According to GFN1-xTB (tight binding), In4PAs3 [Cmm2, no. 35] has a min. optical phonon freq. at Γ (imag. as negative) of 19.46 cm^-1.
According to DFT (PBEsol), Mo2BC [I-4m2, no. 119] (under biaxial strain of +2% in the (001) plane) has an out-of-plane strain normal to (001) of -1.832 %.
According to BLYP, a two-dimensional crystal of VCl3 (biaxial strain ε_∥ = +2.4%) has a DOS within ~0.2 eV of E_F of 0.654 states/eV per atom, a spin polarisation of the electronic states near the Fermi level of 100 %, a largest local magnetic moment (spin contribution) of 2.071 Bohr magnetons, an energy relative to the unstrained structure of 6.188 meV per atom and an average in-plane stress (tensile positive) of 0.971 N/m.
According to DFT (PBE), Mg2Pb3As3 [P4mm, no. 99] (remark: doubtful) has a DOS within ~0.2 eV of E_F of 0.464 states/eV per atom.
According to PBE0@PBE, a two-dimensional crystal of WMoS4 has an ionisation energy of 6.4 eV.
According to DFT (PBEsol), GeSi3 [R-3m] has a Voigt–Reuss–Hill shear modulus of 58.38 GPa, an E_VRH of 143.3 GPa, a second-order elastic constant C11 of 172.9 GPa, a second-order elastic constant C12 of 49.59 GPa and a second-order elastic constant C13 of 40.53 GPa.
According to SevenNet-0 (machine-learned potential), Na3ScF6 [Fm-3m, no. 225] has a volume per atom of 15 Å³/atom. Experiment gives Na3ScF6 (P21/c) a volume of 13.20 Å³/atom (diffraction).
According to HSE06@PBE, monoclinic HfO2 [P21/c] (+3% uniaxial strain along [100], other dimensions held) has a calculated direct gap E_g,dir of 5.790 eV. Measurements on unstrained HfO2 (monoclinic, P21/c) find a smallest direct gap of 5.61 eV (powder, 300 K, diffuse reflectance).